Computed values

Compound  Symmetry  Case  experiment  Theory  Remark  Result
AuInSeTe  P3m1  at 4 GPa  -  GGA-PBE  -  lattice parameter along the a axis 4.372 Å; cell length c 7.056 Å; mass density 7.370 g/cm³; nearest-neighbor distance averaged over all atoms 2.623 Å; smallest first-neighbour distance of tellurium 2.852 Å; longest Te bond length in the first coordination shell 2.902 Å
SrTiO3 (strontium titanium oxide)  P4mm  -  SrTiO3 (perovskite): band gap = 3.2 eV (indirect, approximate)  GW (G0W0@LDA)  -  calculated bandgap energy 3.47 eV
argutite (germanium oxide)  -  -0.5% biaxial strain in the (001) plane  unstrained GeO2 (rutile, P42/mnm): band gap = 4.68 eV  PBE+D3(BJ)-ATM  -  calculated bandgap energy 1.43 eV
Co4NiSi10  I4/mmm  -  -  GGA-PBEsol  -  lattice parameter along the a axis 3.761 Å; cell length c 26.62 Å; mass density 5.073 g/cm³; nearest-neighbor distance averaged over all atoms 2.293 Å; smallest first-neighbour distance of cobalt 2.278 Å; longest Co bond length in the first coordination shell 2.316 Å
MnGa2S4 (manganese thiogallate)  I-4  no spin  MnGa2S4 (I-4): a = 5.46 Å (single crystal, X-ray diffraction); MnGa2S4 (α, C2/c): density = 3.6 g/cm³ (X-ray density)  GGA-PBEsol  -  lattice parameter along the a axis 5.178 Å; cell length c 10.44 Å; mass density 3.828 g/cm³; nearest-neighbor distance averaged over all atoms 2.203 Å
CaBaZr2O6  P4/mmm  -  -  PW91  doubtful: it includes the strain energy of another functional's geometry  enthalpy of formation -3.38 eV per atom
NbRu3O8  Cmmm  -4.5% uniaxial strain along [100]  -  GFN1-xTB (tight binding)  doubtful: it relaxed to a cell whose proportions differ from the given one's by over 8%  atomic volume 10.4 Å^3/atom
SrAgSBr  P4/nmm  -  -  BLYP  -  electron effective mass 0.34 m_e
Rb2PtC2  P-3m1  on the lattice of Cs2PtC2  unstrained Rb2PtC2 (P-3m1): highest zone-centre phonon = 1833 cm⁻¹ (powder, Raman)  LDA  without LO-TO splitting  top zone-centre optical mode 1783 cm-1
Fe9Pt2Pd  P4/mmm  +1.5% biaxial strain in the (100) plane  -  GGA-PBE  -  atomic volume 13.0 Å^3/atom
Na3LiBr4  P-43m  -  -  vdW-DF  -  wavenumber of the lowest-lying optical phonon at the Brillouin zone centre (negative if imaginary) 54.64 cm-1
Y4Ga3AlN8  P3m1  -  -  LDA  -  calculated Eg^dir 1.323 eV
ordered In0.125Al0.875N  P3m1  +2% biaxial strain in the (10-10) plane  -  GGA-PBEsol  -  cell length c 20.85 Å; mass density 3.804 g/cm³; nearest-neighbor distance averaged over all atoms 1.926 Å; smallest first-neighbour distance of indium 2.070 Å; longest In bond length in the first coordination shell 2.222 Å; ε⊥ (normal to the (10-10) plane) -1.288 %
skutterudite iridium triphosphide  Im-3  -  -  PET-OMat-S (machine-learned potential)  -  atomic volume 16.5 Å^3/atom
Ga2Al2N3As  Cm  -  -  SevenNet-0 (machine-learned potential)  -  atomic volume 14.0 Å^3/atom
VNbCN  R3m  -0.8% biaxial strain in the (0001) plane  -  GGA-PBE  -  calculated bandgap energy 0.00 eV